Computed values

A potassium dopant on a rubidium site in Pt3 Rb2 Se4 (Fmmm, no. 69) (1 out of 8) was studied in r²SCAN, where its substitution energy equals 0.1 eV.
Al4 Ir3 Ru3 Ti2 (Imm2, no. 44) was studied in r²SCAN, where its lattice constant a equals 4.245 Å, its lattice constant b equals 4.269 Å and its lattice constant c equals 18.16 Å.
Within HSE, the (001) surface of Ca2CdO3 (Immm) (10.0 Å film) is found to have a mean distance to the nearest neighbour of 2.274 Å, a distance between the film's outermost nuclei of 8.184 Å and a shortest distance between two atoms of 2.236 Å.
A selenium dopant on a sulfur site (site 2 of 3) in a sheet of S3 Te1 W2 (4.17% Se-doped) was studied in r²SCAN+rVV10 (remark: doubtful), where its ionization potential equals 6.0 eV.
Within r²SCAN+D3(BJ), Hf4 S3 Se3 Te2 (Cm, no. 8) (remark: doubtful) is found to have a density of states within about 0.4 eV of the Fermi level of 0.148 states/eV per atom.
Within r²SCAN, Ag1 N2 Na1 O4 (Fdd2, no. 43) is found to have a volume of 14 Å³ per atom. In the lab, it shows a volume of 14.39 Å³/atom (diffraction).
Within GGA-PBEsol, Pb7GaSn (P312) is found to have a volume of 28 Å³ per atom.
Within HSE, Pt2 Rh1 Zn4 (I4/mmm, no. 139) (remark: doubtful: it relaxed to a cell whose proportions differ from the given one's by over 8%) is found to have a formation energy of -0.6 eV per atom.
Within MACE-MPA-0 (machine-learned potential), the (100) surface plane of Ag2 As1 Na1 O4 (I-42m, no. 121) (slab thickness = 12.3 Å) is found to have a surface energy of 0.6 J/m².
Within r²SCAN, O6 Ra2 Te1 Zn1 (Fm-3m, no. 225) is found to have a calculated widest gap near the Fermi level of 1.150 eV and a calculated gap between filled and empty levels of 1.150 eV.
Within DFT-LDA, a film, in (001) orientation, of zirconium(IV) oxide (approx. thickness 8 Å, S instead of the outermost O) is found to have an ionization potential of 6.9 eV.
A neutral oxygen interstitial in Al1 C2 Hf1 Nb2 (P63/mmc, no. 194) (supercell size: 48 atoms) was studied in r²SCAN, where its density of states within about 0.4 eV of the Fermi level equals 0.291 states/eV per atom.
Neutral antisite aluminum on the silver sublattice (next to 2 Ag, 6 Al and 4 Co) in Ag2 Al3 Co3 (C2, no. 5) (supercell size: 32 atoms) was studied in r²SCAN, where its mean outward shift of the defect site's first shell of neighbours equals -0.037 Å and its largest shift of a host atom equals 0.127 Å.
Fe1 Ni2 (P-3m1, no. 164) was studied in r²SCAN, where its density of states within about 0.4 eV of the Fermi level equals 0.842 states/eV per atom, its spin polarisation near the Fermi level equals -67.12 % and its largest spin moment on one atom equals 2.914 μB.
Within r²SCAN, the (110) surface of NiCu4 (I4/m) (4.0 Å film) is found to have a mean distance to the nearest neighbour of 2.421 Å, a distance between the film's outermost nuclei of 2.928 Å and a shortest distance between two atoms of 2.419 Å.
Within HSE, Cs1 Na4 P2 Rb1 (Pmm2, no. 25) is found to have a lattice constant a of 4.965 Å, a lattice constant b of 6.844 Å, a lattice constant c of 7.297 Å, a density of 2.493 g/cm³, a mean distance to the nearest neighbour of 3.112 Å and a mean distance from P to its 6 nearest neighbours of 2.945 Å.
Within GGA-PBEsol, Ag1 Ca1 Ga1 Mg1 (F-43m, no. 216) (remark: without LO-TO splitting) is found to have a highest zone-center phonon frequency of 220 cm⁻¹.
Within MACE-MPA-0+D3(BJ) (machine-learned potential), Se substituting for As in Al3BP3As (Pmm2) (1 in 4) is found to have a substitution energy of -0.7 eV.
Ir1 Ni3 Sc2 (R-3m, no. 166) was studied in SOGGA, where its formation energy equals -0.6 eV per atom.
The (100) surface plane of Mg4 Mn1 S1 Te4 (I-4, no. 82) (slab thickness = 19.7 Å) was studied in HSE, where its electron affinity equals 3.8 eV.
BaPdGe3 (I4mm) was studied in optB88-vdW, where its density of states within about 0.2 eV of the Fermi level equals 0.380 states/eV per atom.
Mg3MnO4 (Pmmm) was studied in GGA-PBEsol, where its largest spin moment on one atom equals 4.317 μB.
Within PET-MAD-S 1.6 (machine-learned potential), Al3 Au2 Cu2 Ga1 Ta16 (I422, no. 97) is found to have a shear modulus (Hill average) of 99.61 GPa, a Young's modulus (Hill average) of 254.2 GPa, a highest zone-centre vibration of the computed cell of 439.1 cm⁻¹, an energy of mixing from Ta8CuAuGa2 and Ta8CuAuAl2 in the P422 structure of -3.602 meV/atom, a Poisson's ratio (Hill average) of 0.276 and a longitudinal speed of sound in a polycrystal of 4.704 km/s.
Within HSE, the (11-20) surface plane of Au1 Cu5 Sn6 (P-31m, no. 162) (slab thickness = 10.8 Å) (remark: doubtful: it includes the strain energy of another functional's geometry) is found to have a surface energy of 0.8 J/m².
Ga1 Ni1 Sc2 (P4/mmm, no. 123) was studied in HSE (remark: doubtful: it includes the strain energy of another functional's geometry), where its formation energy equals -0.6 eV per atom.
La4InTe3 (I4/mmm) was studied in MACE-MPA-0 (machine-learned potential), where its formation energy equals -1.3 eV per atom.
A neutral Ca vacancy in CaP2N4 (Cc) (28-atom cell) was studied in HSE, where its calculated widest gap near the Fermi level equals 4.345 eV, its calculated gap between filled and empty levels equals 0.311 eV and its largest spin moment on one atom equals 0.277 μB.
Within BEEF-vdW, a neutral hydrogen interstitial in Ag1 Ca1 Pt4 (F-43m, no. 216) (supercell size: 24 atoms) is found to have a density of states within about 0.4 eV of the Fermi level of 0.530 states/eV per atom.
Within HSE06+D3(BJ), I substituting for S (site 1 of 3) in Ga4TeS3 (Cm) (1 in 12) is found to have a substitution energy of 2.1 eV.
Within PET-MAD-S 1.6 (machine-learned potential), the (11-20) surface plane of C1 Mg1 Ti2 (R-3m, no. 166) (slab thickness = 7.7 Å) is found to have a surface energy of 2.3 J/m².
Pd5 Se8 (I-4m2, no. 119) was studied in r²SCAN, where its density of states within about 0.4 eV of the Fermi level equals 0.404 states/eV per atom.
Within rev-vdW-DF2, stannous telluride (Pnma, no. 62) (remark: doubtful: the gap is so narrow that the bands may be crossed or inverted) is found to have a calculated band gap of 0.0 eV. In the lab, SnTe (NaCl type, Fm-3m) shows a band gap of 0.18 eV (at L).